Calculated properties

r2SCAN+D3(BJ) predicts that NbSn2S6 [C2/m, #12] has a cell length a of 13.34 angstrom, a unit cell dimension b of 3.555 angstrom, a length of lattice vector c of 8.670 angstrom, a ρ_calc of 4.335 g cm⁻³, an average distance from each atom to its closest neighbor of 2.506 angstrom and a β (conventional cell) of 103.2 degrees.

PBEsol gives Nb replacing Mo (NbMo) in Chevrel-phase NpMo6Se8 (sublattice concentration 1/12) a cell length a of 9.246 angstrom, a length of lattice vector c of 11.89 angstrom, a doped-site bond distance d_avg, averaged over the 9 nearest neighbours of 2.683 angstrom and a ΔV_atom/V_atom of 0.368 %.

PBEsol predicts that Pd replacing Cu (PdCu) in Co2AgCu [I4/mmm, #139] (sublattice concentration 1/9) has a cell length a of 3.574 angstrom, a length of lattice vector c of 7.771 angstrom, a doped-site bond distance d_avg, averaged over the 12 nearest neighbours of 2.635 angstrom and a ΔV_atom/V_atom of 0.882 %.

r²SCAN gives Hf replacing Pd (HfPd) in pyrite-type palladium pernitride (sublattice concentration 1/8) a cell length a of 4.969 angstrom and a doped-site bond distance d_avg, averaged over the 6 nearest neighbours of 2.202 angstrom.

r²SCAN predicts that Pb substituting for Bi in Nb3Bi [Pm-3n] (1 in 8) has a cell length a of 5.352 angstrom, a doped-site bond distance d_avg, averaged over the 12 nearest neighbours of 2.994 angstrom and a ΔV_atom/V_atom of 0.021 %.

r²SCAN gives Mg2Au4AgAl [R-3m, #166] a cell length a of 4.573 angstrom, a length of lattice vector c of 22.57 angstrom, a ρ_calc of 11.84 g cm⁻³, an average distance from each atom to its closest neighbor of 2.714 angstrom and a shortest interatomic contact of 2.634 angstrom.

r²SCAN gives Ge replacing Al (GeAl) (site 2 of 2) in Al2B3As3Sb2 [C2, #5] (sublattice concentration 1/10) a cell length a of 5.287 angstrom, a unit cell dimension b of 27.48 angstrom, a length of lattice vector c of 3.725 angstrom, a doped-site bond distance d_avg, averaged over the 4 nearest neighbours of 2.516 angstrom and a ΔV_atom/V_atom of 0.153 %.

r²SCAN predicts that C15 TaV2 has a cell length a of 7.102 angstrom. In the lab, TaV2 (Fd-3m) shows a = 7.16 Å (diffraction).

r²SCAN gives Lu4V4SeO15 [P1, #1] a cell length a of 6.554 angstrom, a unit cell dimension b of 6.725 angstrom and a length of lattice vector c of 7.267 angstrom.

r2SCAN+rVV10 predicts that TiSn2PtSe8 [P3m1, #156] has a cell length a of 3.737 angstrom and a length of lattice vector c of 23.95 angstrom.

r²SCAN gives Br substituting for Se (site 2 of 3) in a sheet of NiTa2Se6 (1 in 18) a cell length a of 3.436 angstrom, a unit cell dimension b of 18.53 angstrom, a height difference Δz between the highest and lowest atoms of 3.828 angstrom, a doped-site bond distance d_avg, averaged over the 3 nearest neighbours of 2.626 angstrom and a change in the in-plane area per atom of 0.665 %.

HSE06 predicts that LiMnO2 [Fddd] has a cell length a of 7.925 angstrom, a unit cell dimension b of 7.957 angstrom and a length of lattice vector c of 9.341 angstrom.

r²SCAN predicts that Cs2PbCl2At2 [I4/mmm, #139] has a cell length a of 5.732 angstrom and a length of lattice vector c of 19.48 angstrom.

r²SCAN gives Cu substituting for B in cubic BAs [F-43m] (1 in 27) a cell length a of 4.808 angstrom, a doped-site bond distance d_avg, averaged over the 4 nearest neighbours of 2.227 angstrom and a ΔV_atom/V_atom of 1.491 %.

r²SCAN predicts that Sr4Pt3P [Pmm2, #25] has a cell length a of 4.412 angstrom, a unit cell dimension b of 4.424 angstrom and a length of lattice vector c of 10.99 angstrom.

r²SCAN gives Hf substituting for Ti (site 2 of 4) in Ti4CrCN4 [R3m] (1 in 16) a cell length a of 3.015 angstrom, a length of lattice vector c of 36.66 angstrom, a doped-site bond distance d_avg, averaged over the 6 nearest neighbours of 2.196 angstrom and a ΔV_atom/V_atom of 1.324 %.